Calculated properties

At the PBE0 level, tetragonal zircon BiVO4 in I41/amd (-0.8% uniaxial strain along [100]) shows a volume of 14.2 Å3/atom. As measured, unstrained BiVO4 (I41/amd) has a volume of 14.63 Å³/atom (diffraction). According to r2SCAN, SnSi₂ in No. 141 (+1.6% biaxial strain in the (110) plane) has a perpendicular strain ε⊥ along the (110) normal of -1.297 %. At the HSE12s level, Y₃CuZn₂ in No. 164 (on the lattice of Y3AuZn2) shows a theoretical VBM–CBM gap of 0.00 eV. According to PBEsol, AlW₂C₂ in No. 71 has a ΔEf of 0.12 eV/atom. According to HSE06, LaIrP in I41md (remark: without LO-TO splitting) has a top zone-centre optical mode of 339 cm⁻¹. According to r2SCAN, BaAg3Sn in Fmm2 has a unit-cell parameter a of 7.088 Å, a b of 7.114 Å, a c of 10.37 Å, a calculated density of 7.366 g/cm3, an average nearest-neighbor distance of 2.921 Å and a Sn–neighbour distance averaged over the 5 closest atoms of 2.758 Å. According to PBEsol+U, Gd₂Si₂O₇ in No. 12 (at 20 GPa) has a total magnetic moment per atom of 1.27 μB/atom. At the r2SCAN level, HgBeC₄N₄S₄ in No. 82 shows a hole effective mass (harmonic mean over directions) of 2.910 m0. At the r2SCAN level, Pb₂SnZnSe₄ in No. 6 (remark: doubtful) shows a hole effective mass (harmonic mean over directions) of 0.550 m0. At the r2SCAN+D3(BJ)-ATM level, KAsF₄ in No. 5 (+0.75% biaxial strain in the (001) plane) shows a static k value of 6.0. At the Stillinger-Weber (force field) level, Zn₆S₃Te₂Se in No. 5 shows a K0 of 83 GPa. At the PBEsol level, SrInFeF₆ in No. 156 shows a volume of 13.6 Å3/atom. According to PET-OMAD-S (machine-learned potential), Ca₂Os₂Ge₂C in No. 12 (+1.2% shear strain between [010] and [001]) (remark: without LO-TO splitting) has a top zone-centre optical mode of 931 cm⁻¹. According to PBEsol, CdAl₂O₄ in No. 111 (remark: doubtful: two programs disagree under PBEsol) has a refractive index difference ne − no of 0.042. At the r2SCAN level, CdZn₂Se₃ in No. 157 shows a volume of 24.7 Å3/atom. At the r2SCAN+D4 level, AgKH₂ in No. 160 shows a volume of 14.0 Å3/atom.